Calculated properties

r²SCAN gives C6 Si3 Ta1 Ti2 (P3m1) (remark: doubtful: the average over energy may be far from the value at the Fermi level itself, and can even change the other way) a density of electronic states g(E) within roughly 0.4 eV on either side of the Fermi level of 0.167 states/eV per atom. GFN1-xTB (tight binding) predicts that ordered Sn0.2Si0.8C (R3m) ((0001) plane strained biaxially by +1.5%) has a computed direct gap Eg,dir of 2.807 eV. TPSS gives antiperovskite ZnCo3C a density of electronic states g(E) within roughly 0.2 eV on either side of the Fermi level of 0.562 states/eV per atom, an electron spin polarization in an energy window around EF of -54.63 % and a largest atomic spin magnetic moment of 0.404 Bohr magnetons. LDA predicts that rutile SnO2 (P42/mnm) (+3% uniaxial strain along [001]) has a directional harmonic mean hole mass ⟨1/mh*⟩⁻¹ of 1.373 m_e, an energy difference ΔE with respect to the unstrained lattice of 9.453 meV per atom and a σ (uniaxial, tension positive) of 8.111 GPa. GGA-PBE gives ordered W0.5Mo0.5Ru3 (P-6m2) (under uniaxial strain of -1% in the [0001] direction) a V/N of 14.2 Å3/atom. Experimentally, unstrained Sb2S3 (Pnma) has a smallest direct gap of 1.72 eV (single crystal, direct, optical absorption). PBE0@PBE predicts that Sb2S3 (antimony trisulfide) (C2/m) (under uniaxial strain of -3% in the [100] direction) has a computed direct gap Eg,dir of 2.056 eV. GGA-PBEsol gives InB3N4 (P-43m) a V/N of 8.0 Å3/atom. In the lab, unstrained CoB (Pnma) shows a volume of 7.86 Å³/atom (diffraction). GGA-PBE predicts that CoB (cobalt monoboride) (Cmcm) (under uniaxial strain of +1.2% in the [100] direction) has a V/N of 7.8 Å3/atom. rev-vdW-DF2 predicts that ordered W0.5Mo0.5PBr (P-6m2) (at 1 GPa) has a density of electronic states g(E) within roughly 0.2 eV on either side of the Fermi level of 0.959 states/eV per atom. Measurements on ZnO (P63mc) find a volume of 11.90 Å³/atom (293 K, diffraction). LDA gives zincite (zinc oxide) a V/N of 11.5 Å3/atom. GGA-PBEsol predicts that As2 Ga3 In3 P4 (Cm) (remark: doubtful: it includes the strain energy of another functional's geometry) has a heat of formation of -0.24 eV atom⁻¹. r²SCAN gives a sheet of Se4 Sn1 Zr1 (biaxially strained in plane by +3%) an ionization energy of 6.43 eV. GGA-PBE predicts that NiAs-type PtSn (P63/mmc) has a density of electronic states g(E) within roughly 0.2 eV on either side of the Fermi level of 0.364 states/eV per atom and an average vF of 9.719 10⁵ m/s. GGA-PBE predicts that Nb1 O6 Ti2 (C222) has a V/N of 21.6 Å3/atom. GFN1-xTB (tight binding) gives GeSi2 (Imma) (at 1.5 GPa) a computed direct gap Eg,dir of 0.634 eV. Measurements on unstrained Ni3Al (Pm-3m) find a saturation moment per atom of 0.0563 μB (magnetization measurement). r²SCAN gives Ni3Al (trinickel aluminide) (Pm-3m) (lattice fixed to that of Ni3Sb) a total magnetic moment per atom of 0.24 μB per atom. As measured, unstrained Au (Fm-3m) has a volume of 16.96 Å³/atom (diffraction). GGA-PBEsol gives face-centered cubic gold ((001) plane strained biaxially by -2.25%) a V/N of 16.9 Å3/atom. SevenNet-l3i5 (machine-learned potential) gives ordered Zr0.5Ti0.5O2 (P21/m) ((100) plane strained biaxially by -1.5%) a V/N of 11.1 Å3/atom. SevenNet-l3i5 (machine-learned potential) gives Al2 La1 O6 Sc1 (R32) a heat of formation of -3.19 eV atom⁻¹. When Pt (Fm-3m) is measured, the C44 is 76.5 GPa (fcc). r²SCAN predicts that Pt (Fm-3m) has an elastic constant C44 of 57.97 GPa. r²SCAN gives C1 N3 Ti4 (Cmmm) ((001) plane strained biaxially by -1%) a longest center-to-vertex distance in the Ti coordination polyhedron of 2.136 angstrom and an εzz (z normal to the (001) plane) of 0.570 %. r²SCAN predicts that Fe1 Mn1 Pt6 (Fm-3m) has an elastic constant C44 of 112.7 GPa, a largest atomic spin magnetic moment of 4.082 Bohr magnetons, an isotropic Poisson ratio (VRH) of 0.335, a longitudinal sound velocity vl (polycrystalline) of 4.428 km/s, a S-wave velocity of the polycrystalline material of 2.208 km/s and a Debye temperature ΘD from the average sound velocity of 300.3 K. r²SCAN predicts that Th2BiPTe2 (P-4m2) has a density of electronic states g(E) within roughly 0.2 eV on either side of the Fermi level of 0.385 states/eV per atom. Measurements on BaZnO2 (P3121) find a volume of 16.84 Å³/atom (diffraction). rigid-ion Morse (force field) predicts that BaZnO2 (barium zincate) (P3121) has a V/N of 17.1 Å3/atom. GGA-PBEsol gives Co1 Fe3 Ni1 Pt1 (P4mm) (under biaxial strain of +1% in the (001) plane, other dimensions fixed) a density of electronic states g(E) within roughly 0.2 eV on either side of the Fermi level of 0.967 states/eV per atom, an electron spin polarization in an energy window around EF of -64.74 %, a largest atomic spin magnetic moment of 2.800 Bohr magnetons, an energy difference ΔE with respect to the unstrained lattice of 2.838 meV per atom and an average in-plane stress (σxx + σyy)/2 (tensile > 0) of 4.178 GPa. LDA predicts that CsCl-type ScAg has a density of electronic states g(E) within roughly 0.2 eV on either side of the Fermi level of 0.846 states/eV per atom, an average vF of 4.398 10⁵ m/s, a Hill shear modulus of 32.94 GPa, a Hill-averaged Young's modulus of 89.22 GPa, an elastic constant C11 of 124.8 GPa and an elastic constant C12 of 90.80 GPa. GFN1-xTB (tight binding) predicts that ordered W0.25Mo0.75Se2 (Pmm2) ((010) plane strained biaxially by +0.75%) (remark: doubtful: it relaxed to a cell whose proportions differ from the given one's by over 8%) has a computed direct gap Eg,dir of 1.166 eV. When GaN (P63mc) at ambient pressure is measured, the bulk modulus is 200 GPa (recommended rounded value). PET-OMat-S (machine-learned potential) predicts that cubic gallium nitride (at 10 GPa) has an incompressibility of 210 GPa. PBE+D3(BJ) gives Ga1 Li1 S1 Se1 (P3m1) a V/N of 20.9 Å3/atom. When unstrained Ge1 Ni1 Pd1 (PbFCl type, P4/nmm) is measured, a = 3.595, c = 6.272 Å (X-ray diffraction) and the density is 9.74 g/cm³ (X-ray density, X-ray diffraction). GGA-PBEsol gives Ge1 Ni1 Pd1 (P4/nmm) ((001) plane strained biaxially by +1.5%) an a of 3.640 angstrom, a lattice parameter c of 6.132 angstrom, a D_calc of 9.719 g/cm3, a mean nearest-neighbour distance of 2.386 angstrom, a shortest center-to-vertex distance in the Pd coordination polyhedron of 2.437 angstrom and a longest center-to-vertex distance in the Pd coordination polyhedron of 3.110 angstrom. GGA-PBE gives Fe1 Ga10 Y3 (Pmmm) a V/N of 19.3 Å3/atom. GGA-PBEsol gives Ge2 Pb1 Si1 (P-4m2) ((001) plane strained biaxially by +1%) a density of electronic states g(E) within roughly 0.2 eV on either side of the Fermi level of 0.086 states/eV per atom, an energy difference ΔE with respect to the unstrained lattice of 1.402 meV per atom and an average in-plane stress (σxx + σyy)/2 (tensile > 0) of 0.883 GPa.